Task: estimate the OFR2 result for InN (indium nitride).
Answer: atomic volume 15.6 Å3/atom
In experiments on it, the volume is 15.39 Å³/atom (diffraction).

Task: estimate the DFT (r2SCAN) result for SiN2 (No. 205) (+1% [111] uniaxial strain).
Answer: atomic volume 7.4 Å3/atom

Task: estimate the vdW-DF-cx result for CMo2 (No. 164).
Answer: atomic volume 12.4 Å3/atom

Task: estimate the r2SCAN+SOC result for AlPt5P (P4/mmm).
Answer: atomic volume 14.9 Å3/atom